| Compound | Symmetry | System | expt. | Method | Result |
|---|---|---|---|---|---|
| trigonal Si$_3$Sn | P3m1, trigonal | at 4 GPa | - | r²SCAN | unit cell dimension a 3.959 Å; length of lattice vector c 6.593 Å; mass density 3.765 g cm⁻³; avg. NN distance r$_{NN}$ 2.386 Å; min. Si–1NN distance 2.329 Å; maximum first-shell bond length around silicon 2.562 Å |
| hexagonal Ag$_3$Pd | P6$_3$/mmc, hexagonal | - | - | r²SCAN | unit cell dimension a 5.724 Å; length of lattice vector c 4.686 Å; mass density 10.74 g cm⁻³; avg. NN distance r$_{NN}$ 2.845 Å |
| tetragonal Cl$_2$MnO$_2$Sr$_2$ | I4/mmm, tetragonal | - | a = 4.092, c = 14.938 Å (150 K, neutron powder diffraction) | r²SCAN | unit cell dimension a 4.153 Å; length of lattice vector c 15.13 Å; mass density 4.238 g cm⁻³; avg. NN distance r$_{NN}$ 2.433 Å; min. Mn–1NN distance 2.076 Å; maximum first-shell bond length around manganese 2.076 Å |
| rhombohedral Cd$_2$Hg$_3$Te$_5$ | R3m, rhombohedral | -1% biaxial strain in the (0001) plane | - | r²SCAN | unit cell dimension a 4.601 Å; length of lattice vector c 57.25 Å; mass density 6.953 g cm⁻³; avg. NN distance r$_{NN}$ 2.830 Å; min. Te–1NN distance 2.826 Å; maximum first-shell bond length around tellurium 2.846 Å |
| CdZn4O5 | R3m | +1% biaxial strain in the (0001) plane | - | HSE | unit cell dimension a 3.324 Å; length of lattice vector c 40.36 Å; mass density 5.854 g cm⁻³; avg. NN distance r$_{NN}$ 1.991 Å; min. O–1NN distance 1.958 Å; maximum first-shell bond length around oxygen 2.210 Å |
| tetragonal K$_2$Na$_2$SSe | P4mm, tetragonal | - | - | HSE | unit cell dimension a 4.664 Å; length of lattice vector c 7.591 Å; mass density 2.365 g cm⁻³; avg. NN distance r$_{NN}$ 2.976 Å; average distance between S and its 4 nearest neighbours 2.822 Å |
| tetragonal Al$_2$GaN$_3$ | I4/mmm, tetragonal | at 10 GPa | - | r²SCAN | unit cell dimension a 2.867 Å; length of lattice vector c 12.18 Å; mass density 5.498 g cm⁻³; avg. NN distance r$_{NN}$ 1.998 Å; min. N–1NN distance 1.984 Å; maximum first-shell bond length around nitrogen 2.064 Å |
| A15 vanadium-gallium | Pm$\bar{3}$n, cubic | - | a = 4.816 Å (A15), density = 6.64 g/cm³ (x-ray lattice parameters) | r²SCAN | unit cell dimension a 4.754 Å; mass density 6.881 g cm⁻³; avg. NN distance r$_{NN}$ 2.447 Å |
| Ga2Al5As5Sb2 | R3m | - | - | r²SCAN | unit cell dimension a 4.107 Å; length of lattice vector c 70.47 Å; mass density 4.318 g cm⁻³; avg. NN distance r$_{NN}$ 2.489 Å |
| rhombohedral In$_2$NSc$_2$ | R$\bar{3}$m, rhombohedral | - | - | r²SCAN | unit cell dimension a 3.292 Å; length of lattice vector c 30.35 Å; mass density 5.832 g cm⁻³; avg. NN distance r$_{NN}$ 2.467 Å |
| GaAl4N5 | Immm | at 6 GPa | - | r²SCAN | unit cell dimension a 2.860 Å; lattice parameter b 4.046 Å; length of lattice vector c 14.32 Å; mass density 4.965 g cm⁻³; avg. NN distance r$_{NN}$ 2.006 Å; min. Ga–1NN distance 2.023 Å |
| orthorhombic Al$_2$AsIn$_2$Sb$_3$ | Pmm2, orthorhombic | - | - | r²SCAN | unit cell dimension a 4.401 Å; lattice parameter b 4.424 Å; length of lattice vector c 12.49 Å; mass density 4.941 g cm⁻³; avg. NN distance r$_{NN}$ 2.657 Å |
| tetragonal As$_4$HgMgSi$_2$ | I$\bar{4}$, tetragonal | - | - | HSE | unit cell dimension a 5.896 Å; length of lattice vector c 10.90 Å; mass density 5.093 g cm⁻³; avg. NN distance r$_{NN}$ 2.430 Å; average distance between Si and its 4 nearest neighbours 2.363 Å |
| rhombohedral CaMgTe$_2$ | R$\bar{3}$m, rhombohedral | -2.4% biaxial strain in the (0001) plane | - | r²SCAN | unit cell dimension a 4.251 Å; length of lattice vector c 21.78 Å; mass density 4.670 g cm⁻³; avg. NN distance r$_{NN}$ 3.011 Å; min. Te–1NN distance 2.966 Å; maximum first-shell bond length around tellurium 3.144 Å |
| rhombohedral Al$_3$InN$_5$Sc | R3m, rhombohedral | +2.4% uniaxial strain along [0001] | - | r²SCAN | unit cell dimension a 3.227 Å; length of lattice vector c 41.18 Å; mass density 4.170 g cm⁻³; avg. NN distance r$_{NN}$ 1.959 Å; min. Sc–1NN distance 2.039 Å; maximum first-shell bond length around scandium 2.172 Å |
| cubic Li$_3$Pb | Fm$\bar{3}$m, cubic | at 3 GPa | Li3Pb (Fm-3m) at ambient pressure: a = 6.687 Å (diffraction); Li3Pb (β-Li3Bi type, Fm-3m) at ambient pressure: density = 5.06 g/cm³ (X-ray density, X-ray diffraction) | r²SCAN | unit cell dimension a 6.467 Å; mass density 5.599 g cm⁻³; avg. NN distance r$_{NN}$ 2.800 Å; Pb-site bond length averaged over the 8 nearest neighbours 2.800 Å |
| cubic HfMg$_2$O$_4$ | Fd$\bar{3}$m, cubic | at 12 GPa | - | r²SCAN | unit cell dimension a 8.400 Å; mass density 6.525 g cm⁻³; avg. NN distance r$_{NN}$ 1.962 Å; min. O–1NN distance 1.932 Å; maximum first-shell bond length around oxygen 2.037 Å; change in cell volume -6.247 % |
| beta-W-type InNb$_3$ | - | - | a = 5.303 Å (A15) | r²SCAN | unit cell dimension a 5.309 Å; mass density 8.733 g cm⁻³; avg. NN distance r$_{NN}$ 2.733 Å; average distance between In and its 12 nearest neighbours 2.968 Å |
| Al6P5As | P-4m2 | +1.6% uniaxial strain along [001] | - | r²SCAN | unit cell dimension a 3.875 Å; length of lattice vector c 16.77 Å; mass density 2.583 g cm⁻³; avg. NN distance r$_{NN}$ 2.384 Å; min. As–1NN distance 2.436 Å; maximum first-shell bond length around arsenic 2.436 Å |
| trigonal As$_2$AuLaZn | P3m1, trigonal | - | - | r²SCAN | unit cell dimension a 4.344 Å; length of lattice vector c 6.979 Å; mass density 8.023 g cm⁻³; avg. NN distance r$_{NN}$ 2.669 Å |
| MgCd2S3 | P-3m1 | -1.5% biaxial strain in the (0001) plane | - | r²SCAN | unit cell dimension a 3.744 Å; length of lattice vector c 9.436 Å; mass density 5.007 g cm⁻³; avg. NN distance r$_{NN}$ 2.655 Å; min. Mg–1NN distance 2.610 Å; maximum first-shell bond length around magnesium 2.610 Å |
| trigonal Ba$_2$Ni$_3$ | P$\bar{3}$m1, trigonal | - | - | r²SCAN | unit cell dimension a 4.166 Å; length of lattice vector c 9.253 Å; mass density 5.380 g cm⁻³; avg. NN distance r$_{NN}$ 2.540 Å; average distance between Ni and its 6 nearest neighbours 2.435 Å |
| tetragonal F$_5$NaORb$_2$Zr | I4mm, tetragonal | - | - | r²SCAN | unit cell dimension a 6.133 Å; length of lattice vector c 8.763 Å; mass density 3.991 g cm⁻³; avg. NN distance r$_{NN}$ 2.251 Å |
| HfTaGaC | P-3m1 | +1% biaxial strain in the (11-20) plane | - | r²SCAN | unit cell dimension a 3.214 Å; length of lattice vector c 13.84 Å; mass density 11.93 g cm⁻³; avg. NN distance r$_{NN}$ 2.378 Å; min. Hf–1NN distance 2.240 Å; maximum first-shell bond length around hafnium 2.255 Å |
| trigonal C$_6$Si$_2$VW$_3$ | P3m1, trigonal | at 10 GPa | - | r²SCAN | unit cell dimension a 3.065 Å; length of lattice vector c 16.66 Å; mass density 8.955 g cm⁻³; avg. NN distance r$_{NN}$ 1.919 Å; min. Si–1NN distance 1.852 Å; maximum first-shell bond length around silicon 1.921 Å |
| monoclinic As$_3$In$_5$P$_2$ | C2, monoclinic | - | - | r²SCAN | unit cell dimension a 13.47 Å; lattice parameter b 6.027 Å; length of lattice vector c 9.526 Å; mass density 5.226 g cm⁻³; avg. NN distance r$_{NN}$ 2.586 Å; cell angle beta (conventional cell) 135.0 ° |
| orthorhombic Cd$_3$Se$_2$Te$_3$Zn$_2$ | Imm2, orthorhombic | at 2 GPa | - | r²SCAN | unit cell dimension a 4.314 Å; lattice parameter b 4.337 Å; length of lattice vector c 30.79 Å; mass density 5.814 g cm⁻³; avg. NN distance r$_{NN}$ 2.615 Å; Zn-site bond length averaged over the 4 nearest neighbours 2.588 Å |
| monoclinic AlB$_2$GaN$_4$ | Pm, monoclinic | -3% biaxial strain in the (010) plane | - | r²SCAN | unit cell dimension a 4.483 Å; lattice parameter b 2.876 Å; length of lattice vector c 4.887 Å; mass density 4.594 g cm⁻³; avg. NN distance r$_{NN}$ 1.642 Å; min. N–1NN distance 1.510 Å |
| trigonal CdCl$_2$H$_2$MgO$_2$ | P3m1, trigonal | - | - | HSE | unit cell dimension a 3.529 Å; length of lattice vector c 10.68 Å; mass density 3.484 g cm⁻³; avg. NN distance r$_{NN}$ 1.690 Å |
| orthorhombic Ba$_2$HfP$_4$Rh$_2$Ti | C222, orthorhombic | - | - | r²SCAN | unit cell dimension a 5.666 Å; lattice parameter b 13.39 Å; length of lattice vector c 5.666 Å; mass density 6.419 g cm⁻³; avg. NN distance r$_{NN}$ 2.633 Å |
| trigonal Cs$_6$OTe$_2$ | P$\bar{3}$m1, trigonal | - | - | r²SCAN | unit cell dimension a 8.226 Å; length of lattice vector c 6.608 Å; mass density 4.583 g cm⁻³; avg. NN distance r$_{NN}$ 3.100 Å; average distance between Te and its 12 nearest neighbours 4.076 Å |
| scheelite lutetium orthovanadate | - | at 20 GPa | LuVO4 (zircon type, I41/amd) at ambient pressure: density = 6.23 g/cm³ | HSE | unit cell dimension a 4.829 Å; length of lattice vector c 10.59 Å; mass density 7.799 g cm⁻³; avg. NN distance r$_{NN}$ 1.779 Å; min. V–1NN distance 1.689 Å; maximum first-shell bond length around vanadium 1.689 Å |